InAl2NAs2 [#156] ((0001) biaxial strain, ε = -0.5%) was studied in r2SCAN, where its lattice parameter a equals 3.839 Å, its length of lattice vector c equals 9.393 Å, its ρ equals 4.606 g/cc, its mean nearest-neighbor separation equals 2.205 Å, its shortest In nearest-neighbour distance equals 2.304 Å and its largest In–ligand distance in the first coordination shell equals 2.304 Å.
GaAlAs2 [#156] was studied in r2SCAN, where its lattice parameter a equals 4.000 Å, its length of lattice vector c equals 6.589 Å, its ρ equals 4.485 g/cc, its mean nearest-neighbor separation equals 2.454 Å, its shortest Al nearest-neighbour distance equals 2.450 Å and its largest Al–ligand distance in the first coordination shell equals 2.469 Å.
Cu4MnSe4 [I-42m] was studied in r2SCAN, where its lattice parameter a equals 5.570 Å, its length of lattice vector c equals 11.25 Å, its ρ equals 5.946 g/cc, its mean nearest-neighbor separation equals 2.416 Å, its shortest Mn nearest-neighbour distance equals 2.468 Å and its largest Mn–ligand distance in the first coordination shell equals 2.785 Å.
In3P2As [#21] was studied in r2SCAN, where its lattice parameter a equals 5.973 Å, its length of lattice vector b equals 17.91 Å, its length of lattice vector c equals 5.974 Å, its ρ equals 5.001 g/cc and its mean nearest-neighbor separation equals 2.575 Å.
Within r2SCAN, PtAlSn [#216] is found to have a lattice parameter a of 6.167 Å, a ρ of 9.652 g/cc and a mean nearest-neighbor separation of 2.670 Å.
antiferroelectric NaCN [#59] was studied in r2SCAN, where its lattice parameter a equals 3.604 Å, its length of lattice vector b equals 5.397 Å, its length of lattice vector c equals 4.851 Å, its ρ equals 1.725 g/cc, its mean nearest-neighbor separation equals 1.604 Å and its mean interatomic distance between sodium and its 8 nearest neighbouring atoms equals 2.673 Å. In the lab, it shows a = 3.622, b = 5.447, c = 4.829 Å (5 K, powder diffraction, on the paper's own axes). In the lab, NaCN (cubic, Fm-3m) shows a density of 1.6 g/cm³.
Within r2SCAN, chalcopyrite CuBS2 is found to have a lattice parameter a of 4.987 Å, a length of lattice vector c of 9.043 Å, a ρ of 4.089 g/cc, a mean nearest-neighbor separation of 2.027 Å, a shortest B nearest-neighbour distance of 1.949 Å and a largest B–ligand distance in the first coordination shell of 1.949 Å. In experiments on it, a = 5.044, c = 8.947 Å (powder X-ray diffraction).
Within r2SCAN, VTiTaC3 [#5] is found to have a lattice parameter a of 5.301 Å, a length of lattice vector b of 9.148 Å, a length of lattice vector c of 3.061 Å, a ρ of 8.652 g/cc, a mean nearest-neighbor separation of 2.138 Å and a mean interatomic distance between vanadium and its 6 nearest neighbouring atoms of 2.146 Å.
Within r2SCAN, YZr4O9 [#1] (at 10 gigapascals) is found to have a lattice parameter a of 5.123 Å, a length of lattice vector b of 5.936 Å, a length of lattice vector c of 6.245 Å, a ρ of 6.069 g/cc, a mean nearest-neighbor separation of 2.085 Å and a shortest O nearest-neighbour distance of 2.016 Å.
VNi [#11] (+0.8% uniaxial deformation along [010]) was studied in r2SCAN, where its lattice parameter a equals 2.477 Å, its length of lattice vector b equals 4.181 Å, its length of lattice vector c equals 4.521 Å, its ρ equals 7.790 g/cc, its mean nearest-neighbor separation equals 2.451 Å and its shortest V nearest-neighbour distance equals 2.451 Å.
Within r2SCAN, Pd2B [#58] is found to have a lattice parameter a of 4.708 Å, a length of lattice vector b of 5.139 Å, a length of lattice vector c of 3.147 Å, a ρ of 9.754 g/cc, a mean nearest-neighbor separation of 2.110 Å and a mean interatomic distance between palladium and its 3 nearest neighbouring atoms of 2.118 Å. In experiments on it, a = 4.692, b = 5.127, c = 3.11 Å (diffraction, on the paper's own axes) and the density is 9.93 g/cm³ (orthorhombic, theoretical density from lattice).
SrThBr6 [R-3] was studied in r2SCAN, where its lattice parameter a equals 7.207 Å, its length of lattice vector c equals 20.28 Å, its ρ equals 4.363 g/cc, its mean nearest-neighbor separation equals 2.876 Å, its shortest Th nearest-neighbour distance equals 2.849 Å and its largest Th–ligand distance in the first coordination shell equals 2.849 Å.
Within r2SCAN, AuSnAs [#156] is found to have a lattice parameter a of 3.923 Å, a length of lattice vector c of 4.896 Å, a ρ of 9.938 g/cc and a mean nearest-neighbor separation of 2.724 Å.
Mg2STe [#156] ((0001) biaxial strain, ε = +2.25%) was studied in r2SCAN, where its lattice parameter a equals 4.382 Å, its length of lattice vector c equals 6.838 Å, its ρ equals 3.041 g/cc, its mean nearest-neighbor separation equals 2.551 Å, its shortest Mg nearest-neighbour distance equals 2.440 Å and its largest Mg–ligand distance in the first coordination shell equals 2.814 Å.
CdZn3Se2Te2 [#6] was studied in HSE06, where its lattice parameter a equals 7.384 Å, its length of lattice vector b equals 4.266 Å, its length of lattice vector c equals 7.411 Å, its ρ equals 5.450 g/cc, its mean nearest-neighbor separation equals 2.538 Å and its ∠(a, c) of the conventional cell equals 109.6 deg.
GeO2 [#87] was studied in r2SCAN, where its lattice parameter a equals 9.753 Å, its length of lattice vector c equals 2.864 Å, its ρ equals 5.102 g/cc and its mean nearest-neighbor separation equals 1.875 Å. Experimentally, GeO2 (phase not stated) has a density of 4.2 g/cm³.
Within r2SCAN, Cs2OsO2F4 [#12] (+1.2% uniaxial deformation along [001]) is found to have a lattice parameter a of 10.64 Å, a length of lattice vector b of 6.349 Å, a length of lattice vector c of 5.046 Å, a ρ of 5.496 g/cc, a mean nearest-neighbor separation of 2.156 Å and a shortest O nearest-neighbour distance of 1.737 Å.
Within r2SCAN, Rb2VCl3F [#71] (remark: not the ground state) is found to have a lattice parameter a of 4.214 Å, a length of lattice vector b of 5.062 Å, a length of lattice vector c of 16.54 Å, a ρ of 3.269 g/cc and a mean nearest-neighbor separation of 2.602 Å.
CdSe [#36] was studied in r2SCAN, where its lattice parameter a equals 4.341 Å, its length of lattice vector b equals 7.516 Å, its length of lattice vector c equals 7.078 Å, its ρ equals 5.504 g/cc, its mean nearest-neighbor separation equals 2.655 Å and its mean interatomic distance between cadmium and its 4 nearest neighbouring atoms equals 2.657 Å. As measured, CdSe (P63mc) has a density of 5.66 g/cm³.
Within PBEsol, MgPbS2 [#12] is found to have a lattice parameter a of 17.25 Å, a length of lattice vector b of 3.870 Å, a length of lattice vector c of 7.951 Å, a ρ of 5.678 g/cc, a mean nearest-neighbor separation of 2.670 Å and a ∠(a, c) of the conventional cell of 102.3 deg.
Sn2Ge3SeTe4 [#160] ((11-20) biaxial strain, ε = -1.6%) was studied in r2SCAN+rVV10, where its lattice parameter a equals 4.191 Å, its length of lattice vector c equals 53.60 Å, its ρ equals 6.309 g/cc, its mean nearest-neighbor separation equals 2.848 Å, its shortest Sn nearest-neighbour distance equals 2.811 Å and its largest Sn–ligand distance in the first coordination shell equals 3.223 Å.
Within r2SCAN, Zr2RuSi2 [#71] (-1% uniaxial deformation along [001]) is found to have a lattice parameter a of 3.838 Å, a length of lattice vector b of 5.298 Å, a length of lattice vector c of 8.173 Å, a ρ of 6.788 g/cc, a mean nearest-neighbor separation of 2.557 Å and a shortest Si nearest-neighbour distance of 2.399 Å.
InGaP2 [R3m] was studied in r2SCAN, where its lattice parameter a equals 4.013 Å, its length of lattice vector c equals 39.53 Å, its ρ equals 4.454 g/cc and its mean nearest-neighbor separation equals 2.423 Å.
Within r2SCAN, Ba2MgP2 [#36] is found to have a lattice parameter a of 4.484 Å, a length of lattice vector b of 16.98 Å, a length of lattice vector c of 8.050 Å, a ρ of 3.911 g/cc, a mean nearest-neighbor separation of 2.857 Å and a mean interatomic distance between barium and its 7 nearest neighbouring atoms of 3.364 Å.